[LDA] In3Zn2Ga10P15 (P1), close pair: computed widest gap near the Fermi level = 1.210 eV, computed gap between filled and empty levels = 0.000 eV
[HSE06] HgZn2SeTe2 (Pm), Cd substituting for Zn (site 4 of 4), 6.25% Cd: computed widest gap near the Fermi level = 0.933 eV, computed gap between filled and empty levels = 0.933 eV
[HSE06] TiGa6AlAs8 (P1), close pair: computed widest gap near the Fermi level = 0.870 eV, computed gap between filled and empty levels = 0.870 eV, net spin moment of the cell = 2 μB, largest spin moment on one atom = 0.900 μB
[HSE06] hexagonal InGaO3 (P63/mmc), Ni substituting for Ga, 1 in 8 (remark: doubtful): computed widest gap near the Fermi level = 1.653 eV [measured: undoped InGaO3 (β-Ga2O3 type, C2/m): band gap = 3.3 eV (approximate)]
[HSE06] Ga₃Al₅P₄As₄ (R3m), neutral vacancy on the As sublattice (V_As) (next to 1 Al and 3 Ga), 48-site supercell (remark: doubtful): computed widest gap near the Fermi level = 0.616 eV, net spin moment of the cell = 0.500 μB, largest spin moment on one atom = 0.063 μB
[HSE06] SnSi₂Ge₃ (Cc), Sb substitutional on Sn (Sb_Sn), substituted fraction x = 1/6: computed widest gap near the Fermi level = 0.813 eV, computed gap between filled and empty levels = 0.000 eV
[HSE06] SnTeS₄, isolated sheet: computed widest gap near the Fermi level = 1.508 eV, computed gap between filled and empty levels = 1.508 eV
[DD-r²SCANH] Zn₂SnGeAs₄ (I-4): computed widest gap near the Fermi level = 0.874 eV, computed gap between filled and empty levels = 0.874 eV
[r²SCAN+D4] CaLa₂Se₄ (P2/m), neutral vacancy on the La sublattice (V_La) (site 2 of 2), 28-site supercell: computed widest gap near the Fermi level = 1.829 eV, computed gap between filled and empty levels = 0.000 eV
[r²SCANh] Mg₂SnGeN₄ (Pmn2₁), In substitutional on Sn (In_Sn), substituted fraction x = 1/4: computed widest gap near the Fermi level = 1.640 eV, net spin moment of the cell = 1 μB, largest spin moment on one atom = 0.560 μB
[HSE06+D3(BJ)] Ga4TeSe3 (Pmn21): computed widest gap near the Fermi level = 1.450 eV, computed gap between filled and empty levels = 1.450 eV
[LDA] WMo₃Se₆Te₂ (Pmm2): computed widest gap near the Fermi level = 0.766 eV, computed gap between filled and empty levels = 0.766 eV
[r2SCAN] LaFeAl2O6 (R3), neutral Al vacancy (site 2 of 2), 40-atom cell (remark: not the ground state): computed widest gap near the Fermi level = 0.655 eV, computed gap between filled and empty levels = 0.655 eV
[HSE12] CsCOF3 (P21/c), Al substituting for C, 12.5% Al (remark: doubtful): computed widest gap near the Fermi level = 4.075 eV
[LC-ωPBE] MgCd4S5 (I-4): computed widest gap near the Fermi level = 7.396 eV, computed gap between filled and empty levels = 7.396 eV
[GW (G₀W₀@r²SCAN)] wolframite-type NiMoO₄ (remark: not the ground state): computed widest gap near the Fermi level = 2.262 eV, computed gap between filled and empty levels = 2.262 eV [measured: band gap = 1.7 eV (polycrystal, 295 K, optical reflectance edge)]
[HSE06] Ga₃Al₄As₇ (R3), neutral antisite As on the Al sublattice (As_Al) (site 2 of 2), 28-site supercell: computed widest gap near the Fermi level = 0.857 eV, computed gap between filled and empty levels = 0.857 eV
[DD-RSH-CAM] gamma-GaSe (R3m): computed widest gap near the Fermi level = 2.129 eV, computed gap between filled and empty levels = 2.129 eV [measured: band gap = 2.01 eV (295 K, photoluminescence peak)]
[PBE0@PBE] BiSbTe₂Se, neutral antisite Te on the Se sublattice (Te_Se) (next to 3 Sb) in a sheet, 20-site supercell: computed widest gap near the Fermi level = 1.682 eV, computed gap between filled and empty levels = 1.682 eV
[r²SCAN50] MgLu₂TiO₆ (P2₁/c), neutral Li interstitial defect (Liᵢ), 40-site supercell (remark: doubtful): computed widest gap near the Fermi level = 5.076 eV
[HSE06] In2Ge2O7 (Fd-3m), Ru substituting for Ge, 1 in 8: computed widest gap near the Fermi level = 2.079 eV, computed gap between filled and empty levels = 2.079 eV, net spin moment of the cell = 2 μB [measured: undoped In2Ge2O7 (C2/m): band gap = 4.43 eV]
[r²SCAN+rVV10] CsHg₂GaTe₄ (I222), Sb substitutional on Te (Sb_Te), substituted fraction x = 1/16: computed widest gap near the Fermi level = 0.752 eV, computed gap between filled and empty levels = 0.000 eV
[PBEsol] Pb₂VO₂F₅ (P-1), Ag substitutional on Pb (Ag_Pb) (site 1 of 2), substituted fraction x = 1/8: computed widest gap near the Fermi level = 2.018 eV, computed gap between filled and empty levels = 0.268 eV
[HSE06] BaCuSi2P3 (P21/m), Ni substituting for Cu, 1 in 6: computed widest gap near the Fermi level = 0.926 eV, computed gap between filled and empty levels = 0.000 eV
[WC] In₃Ga₅N₈ (Cm): computed widest gap near the Fermi level = 0.800 eV, computed gap between filled and empty levels = 0.800 eV
[HSE06] K₂AgCuTe₂ (P-6m2), Ra substitutional on K (Ra_K), substituted fraction x = 1/8: computed widest gap near the Fermi level = 1.156 eV, computed gap between filled and empty levels = 0.000 eV
[HSE06] CsSrF3 (R-3c): computed widest gap near the Fermi level = 8.399 eV, computed gap between filled and empty levels = 8.399 eV
[AM05] MgZnSSe (Pm): computed widest gap near the Fermi level = 2.130 eV, computed gap between filled and empty levels = 2.130 eV
[HSE06] CaScCuSe₃ (Cmcm): computed widest gap near the Fermi level = 1.548 eV, computed gap between filled and empty levels = 1.548 eV
[MN12-SX] Cu₂HgGeS₃Te (Cm): computed widest gap near the Fermi level = 0.762 eV, computed gap between filled and empty levels = 0.762 eV
[MGGAC] LiB₆C (Amm2), Be substitutional on Li (Be_Li), substituted fraction x = 1/8 (remark: doubtful: the moment doesn't fit the electron count, so bands are partly filled on this k-mesh): computed widest gap near the Fermi level = 1.008 eV, computed gap between filled and empty levels = 0.000 eV
[r2SCAN] ZnBi₂O₆ (P-31m), neutral vacancy on the O sublattice (V_O), 27-site supercell: computed widest gap near the Fermi level = 0.413 eV, computed gap between filled and empty levels = 0.413 eV [measured: ZnBi2O6 (P42/mnm): band gap = 1.8 eV (approximate, n-type conducting)]